Computed values

| crystal | space group | system | method | remark | result | experimental value |
|---|---|---|---|---|---|---|
| NaInGe2O6 | C2/c | neutral Na-on-In antisite, 40-atom cell | DFT-PBEsol | - | net spin moment of the cell 2 μB; largest spin moment on one atom 0.373 μB | - |
| BS2 | P21/c | Te substituting for S (site 2 of 4), 6.25% Te | HSE06+D3(BJ) | - | calculated widest gap near the Fermi level 2.866 eV; calculated gap between filled and empty levels 2.866 eV | - |
| CaP2N4 | Cc | Sb substituting for P (site 2 of 2), 1 in 8 | DFT-PBEsol | - | calculated widest gap near the Fermi level 2.156 eV; calculated gap between filled and empty levels 2.156 eV | - |
| cubic magnesium peroxide | - | Be substituting for O (Be_O), 6.25% Be | optB86b-vdW | - | calculated widest gap near the Fermi level 2.374 eV; calculated gap between filled and empty levels 2.374 eV | MgO2 (Pa-3): optical gap 4.41 eV (nanostructure, UV-Vis absorption) |
| Sr2YAgSe4 | P2/m | - | DFT-r2SCAN | - | mean electron effective mass 0.45 m_e | - |
| Pb2STe | R3m, #160 | - | r2SCAN+rVV10+SOC | doubtful: it includes the strain energy of another functional's geometry | formation energy -0.4 eV/atom | - |
| Cu2SiSe3 | Cc, #9 | (010) surface plane, 5.8 Å film | DFT-HSE06 | - | calculated band gap 0.5 eV | - |
| Ca2Cu3O5 | Cmmm | Ag substituting for Ca, 1 in 8 | r2SCAN+D3(BJ) | - | density of states within about 0.4 eV of the Fermi level 0.263 states/eV per atom | - |
| Co2CuAs2O8 | P-1, #2 | - | DFT-r2SCAN | - | mean electron effective mass 2.65 m_e | - |
| Y2CaSe4 | Imma, #74 | - | DFT-r2SCAN | - | volume 28 Å³/atom | - |
| AgAuMgBa | R3m, #160 | (11-20) surface plane, 7.1 Å film | r2SCAN+SOC | doubtful | density of states within about 0.2 eV of the Fermi level 0.505 states/eV per atom | - |
| Al3Ni2Ru4Ti2Si | I4mm, #107 | - | BEEF-vdW | doubtful: it includes the strain energy of another functional's geometry | formation energy -0.7 eV/atom | - |